Computed values

Calculations on NbP2 (niobium diphosphide) (space group C2/m, #12) with DFT-PBEsol yield a formation energy from the elements of -0.80 eV atom⁻¹.
Calculations on V_Mg^× (site 2 of 2) in Zn3Mg2O5 (space group R3m, #160) (30-atom cell) with DFT-PBE yield a mean radial displacement of the defect's first coordination shell (positive outward) of 0.262 Å and a maximum host-atom displacement of 0.284 Å.
Calculations on Ta substituting for Hf (site 3 of 3) in Hf3S5Se (space group P3m1) (1 in 12) with rev-vdW-DF2 (remark: doubtful) yield a calculated width of the largest electronic gap close to E_F of 0.223 eV. Experimentally, undoped Hf3S5Se (alloy, P-3m1) has a band gap of 1.73 eV (300 K, optical absorption edge).
With SevenNet-l3i5 (machine-learned potential), we obtain for TaNbW2O8 (space group Cmm2) (remark: doubtful: it relaxed to a cell whose proportions differ from the given one's by over 8%) an isotropic aggregate V_S of 2.790 km s⁻¹ and a θ_D from the mean sound velocity of 401.1 K.
With rigid-ion Morse (force field), we obtain for SnGeSi4O12 (space group C2) a θ_D from the mean sound velocity of 353.1 K.
With DFT-PBE, we obtain for the (1 1 1) surface of Co (cobalt) (space group Fm-3m, #225) (6.1 Å film) (remark: doubtful) a magnetization M of 1.66 μB/atom.
Calculations on the (1 1 0) surface of LiAlF4 (lithium tetrafluoroaluminate) (space group P-43m, #215) (5.9 Å film) with vdW-DF-cx yield an EA of 3.00 eV.
With DFT-PBEsol, we obtain for O_i^× in Al5GaN6 (space group P31m, #157) (36-atom cell) a calculated width of the largest electronic gap close to E_F of 3.498 eV and a calculated HOMO-LUMO gap of 3.498 eV.
With DFT (LDA), we obtain for Ga_Si in Ti2SiGe (space group Pmmm, #47) (1 in 8) (remark: doubtful: it includes the strain energy of another functional's geometry) a substitution energy of 0.12 eV.
With revPBE, we obtain for In_Ba (site 2 of 2) in HfZr2Ba3O9 (space group P-3m1, #164) (1 in 6) (remark: doubtful: it includes the strain energy of another functional's geometry) a substitution energy of 5.46 eV.
Calculations on the (11-20) surface of Al3BAs4 (space group R3m, #160) (5.8 Å film) with DFT-PBE yield an EA of 4.48 eV.
Calculations on ZnMnTe2 (space group Pnnm, #58) with DFT (LDA) yield a formation energy from the elements of 0.03 eV atom⁻¹.
With DFT-PBE, we obtain for the (11-20) surface of HfSiC2 (space group R3m, #160) (8.3 Å film) an EA of 3.02 eV.
With DFT-PBEsol, we obtain for the (1 1 0) surface of GaP (gallium(III) phosphide) (3.8 Å film) a calculated band gap of 1.75 eV. In experiments on bulk GaP (cubic, F-43m), the band gap is 2.26 eV (300 K).
Calculations on NbTaCN (space group Pmm2, #25) with DFT (r2SCAN) yield a density of states N(E) averaged over approximately E_F ± 0.4 eV of 0.369 states/eV per atom.
Calculations on Ta_Nb^× in NbTaO5 (space group Pmm2, #25) (28-atom cell) with HSE06@PBE yield a calculated width of the largest electronic gap close to E_F of 4.038 eV and a calculated HOMO-LUMO gap of 4.038 eV.
Calculations on the (11-20) surface of ScGaN2 (space group R3m, #160) (8.3 Å film) with DFT-PBEsol yield an EA of 2.71 eV.
With DFT-PBEsol, we obtain for the (11-20) surface of delafossite CuLaO2 (9.6 Å film) an IP of 3.43 eV.
Calculations on the (0 0 1) surface of Al5Ni (space group P2/m, #10) (12.9 Å film) with DFT (r2SCAN) (remark: doubtful: the cells may differ in a second way, such as a distortion that only some of them made, so their differences needn't come from the stated change) yield an average nearest-neighbour interatomic distance of 2.569 Å, a z_max − z_min of the slab's atomic positions of 11.18 Å and a closest atom–atom distance of 2.510 Å.
With HSE06@PBE, we obtain for the (1 1 0) surface of orthorhombic tridymite (silicon dioxide) (space group C2221, #20) (13.1 Å film) an IP of 8.26 eV. Experimentally, SiO2 (amorphous) has an ionisation energy of 9.4 eV.
With DFT-PBEsol, we obtain for the (0 1 0) surface of Al4Cu5Ir (space group C2/m, #12) (8.0 Å film) an average nearest-neighbour interatomic distance of 2.439 Å, a z_max − z_min of the slab's atomic positions of 6.388 Å and a closest atom–atom distance of 2.367 Å.
Calculations on Sn substituting for Si (next to 1 Co and 3 Ni) in CoNi3Si8 (space group Pmmm) (1 in 16) with PET-OMAD-S (machine-learned potential) yield a substitution energy of 1.37 eV.
Calculations on the (11-20) surface of GaAl4As5 (space group R3m) (4.1 Å film) with DFT-PBE yield an EA of 3.69 eV.
Calculations on Sn substituting for Ga in InGaTe2 (space group R-3m) (1 in 7) with DFT-PBEsol yield a substitution energy of 0.02 eV.